Calculated properties

compound	symmetry	case	method	remark	result	experiment
tetragonal Pb1 Se4 Sn1 Zn1	I4̄, tetragonal	+2% strain along [001], no Poisson relaxation	r²SCAN+rVV10	-	computed smallest direct gap 1.390 eV	-
Sc2InGaO6	R3	-1% biaxial strain in the (11-20) plane	MACE-MPA-0 (machine-learned potential)	-	energy relative to the unstrained cell 1.979 meV/atom; mean in-plane stress, positive in tension -2.725 GPa	-
GeWO5	Pmm2	-	DFT-PBEsol	-	formation energy -1.74 eV/atom	-
tantalum ditelluride	-	nanosheet	WC	-	work function 4.43 eV	-
YInN2	P3m1	-	HSEsol	-	computed band gap 1.50 eV	-
Se1 Te1 W1	-	nanosheet, uniaxial strain ε_xx = +6%, x ∥ shortest lattice vector	DFT-r2SCAN	doubtful	density of states within about 0.2 eV of the Fermi level 0.097 states/eV per atom	-
hexagonal I2 N2 Nb1 Sc1	P6̄m2, hexagonal	-	DFT-r2SCAN	-	computed band gap 0.00 eV	-
orthorhombic boron nitride	Fmm2, orthorhombic	-	rSCAN	doubtful: it includes the strain energy of another functional's geometry	energy relative to the P63/mmc structure -0.42 meV/atom	-
rhombohedral Ag2 Ce1 Mg4 Pt1	R3̄m, rhombohedral	under uniaxial strain of -1% in the [112̄0] direction	PET-OMat-S (machine-learned potential)	-	energy relative to the unstrained cell 0.346 meV/atom; uniaxial stress, positive in tension -0.487 GPa	-
tetragonal Cu1 La2 Ru1 Sb4	P4̄m2, tetragonal	+1% isotropic strain within the (100) plane	DFT-PBE	-	density of states within about 0.2 eV of the Fermi level 0.747 states/eV per atom; spin polarisation near the Fermi level 1.47 %; largest spin moment on one atom 0.216 μB; energy relative to the unstrained cell 1.487 meV/atom; mean in-plane stress, positive in tension 0.933 GPa	-
LaHfNO2	Pmma	at 3 GPa	DFT-r2SCAN	-	lattice constant a 5.893 Å; lattice constant b 3.953 Å; lattice constant c 5.916 Å; density 8.757 g/cm³; mean distance to the nearest neighbour 2.140 Å; shortest distance from O to its first shell of neighbours 2.024 Å	-
rhombohedral C3 Ge4 Si7	R3m, rhombohedral	-2% isotropic strain within the (0001) plane	DFT-PBE	-	volume 16.0 Å³/atom	-
orthorhombic Be1 O2 Zn1	Pmn2₁, orthorhombic	-2% isotropic strain within the (001) plane	HSE06@PBE	-	computed smallest direct gap 4.125 eV	-
monoclinic La3 O6 Y1	Cm, monoclinic	+1% isotropic strain within the (001) plane	PET-OMat-S (machine-learned potential)	-	volume 16.2 Å³/atom	-
rhombohedral Hf2 In1 N5 Sc2	R3̄m, rhombohedral	under uniaxial strain of +2% in the [112̄0] direction	DFT-PBE	-	computed smallest direct gap 0.918 eV	-
cubic BAs	F-43m	-	DFT-PBE	-	volume 13.9 Å³/atom	volume 13.63 Å³/atom (diffraction)
fluorite-type CoSi2	Fm-3m	-0.75% biaxial strain in the (111) plane	PET-OMAD-S (machine-learned potential)	-	lowest optical phonon at the zone centre (negative if imaginary) 333.3 cm⁻¹	-
monoclinic Hg1 O3 Sn1 Zn1	Cm, monoclinic	under 8 GPa	DFT-PBEsol	-	density 9.364 g/cm³; mean distance to the nearest neighbour 2.042 Å; mean distance from the Sn site to its 4 nearest neighbours 2.078 Å	-
trigonal Dy6 Ni1 Se14 Si2	P3, trigonal	-	DFT-PBE	-	lattice constant a 10.22 Å; lattice constant c 6.064 Å	-
Li2MgPb	P63/mmc	-2.4% biaxial strain in the (10-10) plane	DFT-PBEsol	-	volume 21.3 Å³/atom	unstrained Li2MgPb (Fm-3m): volume 19.49 Å³/atom (diffraction)
hexagonal silicon carbide	P6̄m2, hexagonal	-	GFN1-xTB (tight binding)	-	volume 9.8 Å³/atom	SiC (R3m): volume 10.36 Å³/atom (diffraction)
monoclinic Re2 Sn1 Te8 W1	Pm, monoclinic	under 4 GPa	PBE+D3(BJ)	-	lattice constant a 6.301 Å; lattice constant b 3.349 Å; lattice constant c 13.42 Å; density 9.994 g/cm³; mean distance to the nearest neighbour 2.740 Å; shortest distance from Sn to its first shell of neighbours 2.856 Å	-
orthorhombic O4 Ru1 V1	Cmmm, orthorhombic	with the lattice vectors of RuNbO₄	AM05	-	magnetic moment 0.07 μB/atom	-
tetragonal As4 Cs1 F13	I4̄, tetragonal	-	DFT-r2SCAN	-	formation energy -2.40 eV/atom	-
trigonal Ge1 S1 Se1	P3m1, trigonal	-	PBE+D3(BJ)	-	shear modulus (Hill average) 22.29 GPa; Young's modulus (Hill average) 56.36 GPa; elastic constant C11 127.1 GPa; elastic constant C12 43.86 GPa; elastic constant C13 16.24 GPa; elastic constant C33 34.52 GPa	-
monoclinic Hf1 O6 Ru1 Sr2	C2/m, monoclinic	+4.5% isotropic strain within the (001) plane	DFT-PBEsol	-	magnetic moment 0.20 μB/atom	-
orthorhombic nickel monosilicide	Pmmn, orthorhombic	+3.6% isotropic strain within the (001) plane	LDA (VWN)	-	density of states within about 0.2 eV of the Fermi level 0.305 states/eV per atom; mean Fermi velocity 5.513 10⁵ m/s	-
cubic O3 V1 Y1	Pm3̄m, cubic	-	DFT-PBEsol	doubtful	largest spin moment on one atom 0.371 μB	O3 V1 Y1 (phase not stated): ordered moment 1 μB (for V, C-type phase between 77 and 116 K, noncollinear, neutron scattering)
CeNi2As2	I4/mmm	-	WC	doubtful	magnetic moment 0.07 μB/atom	-
GaAl2N3	Cm	-	GLLB-SC	-	electron effective mass 0.29 m_e	-
trigonal Pb1 Si1 Sn2	P3m1, trigonal	with the lattice vectors of Sn₂GeSi	LAK	-	density of states within about 0.2 eV of the Fermi level 0.128 states/eV per atom	-
trigonal I2 K1 Tl1	P3̄m1, trigonal	-	DFT (LDA)	without LO-TO splitting	highest zone-center phonon 126 cm-1	-